First-principles data

r²SCAN predicts that AlHf3N2 (#194) has a net magnetic moment of 0.00 μB per atom.
HSE gives GaAlO3 (#155) a calculated band gap of 6.06 eV. As measured, GaAlO3 (alloy, R-3c) has a band gap of 6.45 eV (film, XPS energy-loss onset).
r²SCAN gives ScRh2Sn2 (#59) a mean energy of a set of vacancies of 1.23 eV.
HSE predicts that Cu2ZnIn2S5 (#20) has a net magnetic moment of 0.00 μB per atom.
r²SCAN predicts that HfTi4N5 (I4/m) has a net magnetic moment of 0.00 μB per atom.
HSE gives Cd3BeSe4 (#215) a calculated least direct gap of 2.07 eV and a calculated band gap with spin-orbit coupling of 1.94 eV.
r²SCAN predicts that Ca26Hg(O2)27 (#139) has a density of 3.59 g/cm³, an energy above competing phases of 112 meV/atom and a cohesive energy of 4.55 eV/atom.
r²SCAN predicts that the (100) surface of Fe4Si (#87) has a work function of 4.07 eV.
r2SCAN+rVV10, harmonic predicts that Mg3HgTe4 (#215) has a lowest optical phonon at Γ (negative if imaginary) by r2SCAN of 31 cm⁻¹, a highest phonon at Γ without the LO shift by r2SCAN of 271 cm⁻¹, a lowest phonon among the waves that double the cell (negative if imaginary) by r2SCAN of 24 cm⁻¹, a most imaginary phonon (negative, or 0 if there is none) by r2SCAN of 0 cm⁻¹, a top of the phonon spectrum by r2SCAN of 285 cm⁻¹ and a mean phonon frequency by r2SCAN of 141 cm⁻¹.
r2SCAN+rVV10 predicts that Mg4Hg11VS16 (#42) has a shear modulus of 13 GPa and a Young's modulus of 37 GPa.
HSE predicts that LaNiI (#164) has a calculated least direct gap of 0.42 eV and a calculated band gap with spin-orbit coupling of 0.33 eV.
r²SCAN gives Lu4N2S3 (#12) a shear modulus of 54 GPa and a Young's modulus of 135 GPa.
r2SCAN+rVV10 gives the (111) surface of Hf2CuAs (#11) a work function of 4.11 eV.
r²SCAN predicts that Hf2TcFe3 (P63/mmc) has a density of 11.50 g/cm³, an energy above competing phases of 32 meV/atom, a cohesive energy of 5.76 eV/atom and a states at Fermi level of 0.32 per eV per atom.
DD-r2SCANH with spin-orbit coupling predicts that AgHg2GaS4 (#121) has a calculated band gap of 1.25 eV.
a hybrid's calculation of manganese's light (HSE06 ΔSCF on r2SCAN+U's structure, scaled to measurement) gives powellite (CaMoO4) an energy of Mn²⁺'s emission of 2.263 eV.
r2SCAN+U predicts that Ca2CrMoO6 (#12) has a largest atomic moment of 2.33 μB, a magnetisation of 0.00 T and a lead of parallel spins over the best other order of -71 meV per magnetic atom.
r2SCAN+rVV10 predicts that the point defect V_Se^{0} in BaYCuSe3 (#63) (μ_Se at the Se-rich limit) has a formation energy of 3.95 eV.
r²SCAN gives TmZn2 (#74) (remark: another defect is cheaper) an energy of the cheapest swap of two unlike atoms of 3.00 eV.
r²SCAN predicts that the (101) surface of La3Zn4Ga4 (#71) has a surface energy of 1.19 J/m².
r2SCAN+rVV10 gives Cu2SnSeS2 (Imm2) a volume of 20.7 Å³ per atom.
r²SCAN predicts that Lu2W3O12 (Pbcn) has a depth of the self-trapped electron's level of 2.25 eV and an electron self-trapping energy of 0.81 eV.
r²SCAN gives the (310) surface of HfTa4C5 (#87) a surface energy of 1.77 J/m².
r²SCAN predicts that the (111) surface of YAgSb2 (P4/nmm) has a work function of 4.26 eV.
r²SCAN gives Pb7BeSn24Te32 (R3m) a volume of 33.5 Å³ per atom.
r²SCAN predicts that Sr2Cu3 (#63) has a shear modulus of 18 GPa and a Young's modulus of 46 GPa.
HSE gives ZnBe2S3 (#9) a calculated band gap of 4.10 eV.
r²SCAN gives MoCrC (#14) (spin-unpolarized) a formation energy of 0.00 eV per atom.
r2SCAN+U gives ErMn2O5 (#55) a formation energy of -2.70 eV per atom.
r2SCAN+rVV10 predicts that Hg3Cd8RuSe12 (#1) (spin-unpolarized) has a density of 6.36 g/cm³, a cohesive energy of 2.63 eV/atom and a states at Fermi level of 0.031 per eV per atom.
r2SCAN+rVV10 predicts that Pd7Ag2 (P-31m) has a density of 11.66 g/cm³, an energy above competing phases of 13 meV/atom, a cohesive energy of 4.17 eV/atom and a states at Fermi level of 1.17 per eV per atom.
r²SCAN predicts that the point defect V_N^{0} in Mg2GeSiN4 (#31) (μ_N at the N-rich limit) has a formation energy of 3.96 eV.